When hexagonal BaAgP (P63/mmc, No. 194) is calculated with TM, the V/N is 25.3 Å³ per atom. In experiments on it, the volume is 25.76 Å³/atom (diffraction).
When orthorhombic Al4N2AsSb (Pmm2, No. 25) is calculated with HSE, the V/N is 16.4 Å³ per atom.
When MgS2 (Pa-3) (-2% biaxial strain in the (001) plane) is calculated with GGA-PBEsol, the V/N is 18.1 Å³ per atom.
When hexagonal CuAg (P-6m2, No. 187) is calculated with GGA-PBEsol, the V/N is 14.2 Å³ per atom.
When monoclinic VSnS3Se (Pm, No. 6) is calculated with rVV10, the V/N is 22.0 Å³ per atom.
We ran MACE-MPA-0+D3(BJ) (machine-learned potential) on trigonal AcScTeO6 (P312, No. 149) (uniaxial [0001] strain of -2%) and found that its V/N is 14.5 Å³ per atom.
When Ba2Zn (C2/m) is calculated with HISS, the V/N is 44.8 Å³ per atom.
We ran r²SCAN+SOC on trigonal KIrS2 (P-3m1, No. 164) and found that its V/N is 20.4 Å³ per atom.
When tetragonal Ca4AsBiO (I4mm, No. 107) is calculated with PET-OMat-S+D3(BJ) (machine-learned potential), the V/N is 24.2 Å³ per atom.
When orthorhombic TiNb2 (Cmmm, No. 65) is calculated with r²SCAN+SOC, the V/N is 17.7 Å³ per atom.
We ran PET-MAD-S 1.6 (machine-learned potential) on MoSi2-type Zr2Pd and found that its V/N is 20.1 Å³ per atom. In experiments on it, the volume is 19.87 Å³/atom (diffraction).
We ran N12 on cubic Sr3FeO (Pm-3m, No. 221) and found that its V/N is 26.1 Å³ per atom.
We ran DFT-LDA on hexagonal Ti2Sn (P63/mmc, No. 194) ((0001) in-plane biaxial strain of -1.5%) and found that its V/N is 16.7 Å³ per atom. Experiment gives unstrained Ti2Sn (P63/mmc) a volume of 17.81 Å³/atom (diffraction).
When Lu2Mn3NiGe4 (C222) is calculated with r²SCAN (remark: doubtful), the V/N is 16.9 Å³ per atom.
We ran GGA-PBEsol on trigonal Hg4Bi7Sb (P3m1, No. 156) and found that its V/N is 30.2 Å³ per atom.
When orthorhombic Zr4RuCu (Cmmm, No. 65) is calculated with MS0, the V/N is 19.1 Å³ per atom.
We ran r²SCAN on monoclinic CdN6 (C2, No. 5) (remark: doubtful: two programs disagree under PBEsol) and found that its V/N is 14.3 Å³ per atom.
We ran PET-OMat-S (machine-learned potential) on tetragonal Ag2MnPbTe4 (I-42m, No. 121) and found that its V/N is 34.0 Å³ per atom.
We ran r²SCAN on rhombohedral Sn3Ge3C2 (R3m, No. 160) and found that its V/N is 19.4 Å³ per atom.
When Ti2VSi2 (P4/mbm) is calculated with DFT-LDA, the V/N is 13.8 Å³ per atom.
When tetragonal Ba2SrLa3Ca6 (I4mm, No. 107) ((110) in-plane biaxial strain of +3%) is calculated with CHGNet 0.3.0 (machine-learned potential), the V/N is 46.2 Å³ per atom.
We ran r²SCAN on tetragonal Tl2MnSnTe4 (I-42m, No. 121) and found that its V/N is 33.3 Å³ per atom. As measured, it has a volume of 31.72 Å³/atom (175 K, diffraction).
We ran GGA-PBEsol on cubic TaCr2 (Fd-3m, No. 227) ((111) in-plane biaxial strain of +0.75%) and found that its V/N is 13.5 Å³ per atom. Measurements on unstrained TaCr2 (P63/mmc) find a volume of 14.11 Å³/atom (diffraction).
When trigonal SrCr2Sb2 (P-3m1, No. 164) is calculated with r²SCAN, the V/N is 28.2 Å³ per atom.